How well do first-principles methods describe BaFe2Al9 (P6/mmm)?

Lattice constant c. In the lab it is 3.89 Å (single crystal, X-ray diffraction) and 3.934 Å (single crystal, 295 K, single-crystal XRD). Calculations give 3.895 Å with PBEsol, 3.938 Å with PBE and 3.95 Å with r2SCAN.

Density. Experiment gives 3.64 g/cm³ (single crystal, measured density). Calculations give 3.837 g/cm³ with PBEsol, 3.738 g/cm³ with PBE and 3.76 g/cm³ with r2SCAN.

Bulk modulus. Measurements give 75 GPa (295 K, synchrotron powder XRD to 7 GPa). Calculations give 79 GPa with r2SCAN.